Cu3Au2 (001) (space group C2/m), 11.1-Å-thick slab by DFT-PBEsol => surface energy 1.39 J/m²; vs observed: Cu0.6Au0.4 (alloy): mean surface energy = 0.93 J/m² (1123 K)
GeTiO4 (space group F-43m), neutral Ti vacancy, 24-atom cell by DFT-PBEsol => mean outward shift of the defect site's first shell of neighbours -0.096 Å, largest shift of a host atom 0.096 Å
Ni2KSe2 (space group I4/mmm) by DFT-PBEsol => formation energy -0.53 eV per atom
Zr2CN (110) (space group P4/mmm), 13.8-Å-thick slab by r2SCAN+SOC => work function 2.87 eV
stishovite (SiO2) (space group P42/mnm), (001) surface, 4.0 Å film by DFT-PBE => electron affinity 5.03 eV; vs observed: SiO2 (amorphous): electron affinity = 0.9 eV (300 K, approximate)
copper (Cu), (111) surface plane, 12.3-Å-thick slab by PET-MAD-S 1.6 (machine-learned potential) => surface energy 1.59 J/m²; vs observed: Cu (Fm-3m): mean surface energy = 1.65 J/m²
LuSbO3 (space group R-3) by DFT-PBEsol => static dielectric constant 20.0
In2S3 (space group R-3c), (10-11) surface, 8.2 Å film by DFT-PBE => mean distance to the nearest neighbour 2.567 Å, distance between the film's outermost nuclei 5.992 Å, shortest distance between two atoms 2.538 Å
Ruddlesden–Popper TiLaKO4 (100), 7.6-Å-thick slab by DFT-HSE06 => ionization energy 5.43 eV
Al3In2AsSb4 (space group Cm), neutral Sb_Al defect (site 1 of 3), 30-atom supercell, referenced to the pure elements by PBEsol+D3 (remark: doubtful: it includes the strain energy of another functional's geometry) => formation energy 1.39 eV
V2CN (space group P4/mmm) by DFT-PBEsol (remark: doubtful: it includes the strain energy of another functional's geometry) => formation energy -0.87 eV per atom
Ca2SeTe (space group R-3m), (11-20) surface, 4.4 Å film by DFT-PBE => mean distance to the nearest neighbour 2.846 Å, distance between the film's outermost nuclei 2.818 Å, shortest distance between two atoms 2.786 Å
MoWO4 (space group P-6m2), neutral V_Mo defect, 24-atom supercell, referenced to the pure elements by DFT (LDA) (remark: doubtful: it includes the strain energy of another functional's geometry) => formation energy 6.90 eV
BiVO4 (space group P4/nbm), (100) surface, 11.2 Å film by HSE06+D3(BJ) => ionization energy 7.79 eV
Si3Ge2Sn (space group P3m1), O_Ge defect (next to 3 Ge and 1 Si), 1-in-8 replacement by mBJ => computed widest gap near the Fermi level 0.612 eV, computed gap between filled and empty levels 0.612 eV
alpha-cesium chloride by HSE06@PBE => computed band gap 6.65 eV; vs observed: band gap = 8.3 eV
GeSi3 (space group P3m1) by HSEsol => computed widest gap near the Fermi level 1.092 eV, computed gap between filled and empty levels 1.092 eV
Ti4CN (space group I-4m2), O substituting for N, 1 in 5 by TPSS => density of states within about 0.4 eV of the Fermi level 0.578 states/eV per atom
aluminum nitride (AlN) by DFT-PBE => computed band gap 4.33 eV; vs observed: band gap = 6.2 eV (wurtzite, 298 K)
TaTiSi4 (space group F222) by DFT-PBE => density of states within about 0.2 eV of the Fermi level 0.253 states/eV per atom
tetragonal NaTaO3 (space group P4/mbm), neutral H interstitial, 30-atom cell by DFT (LDA) => net spin moment of the cell 1 μB, largest spin moment on one atom 0.323 μB
Ni4Pt2CoMnMo8 (space group I4/mmm) by DFT-r2SCAN => density of states within about 0.4 eV of the Fermi level 0.673 states/eV per atom, spin polarisation near the Fermi level 9.59 %, largest spin moment on one atom 1.558 μB, energy of mixing from Mo4CoPtNi2 and Mo4MnPtNi2 in the P4/mmm structure -3.756 meV/atom
zinc-blende indium nitride by GFN1-xTB (tight binding) => highest zone-centre vibration of the computed cell 425.5 cm⁻¹
Li2CaSiO4 (space group I-42m), (100) surface, 12.6 Å film by HSE06@PBE => electron affinity 2.58 eV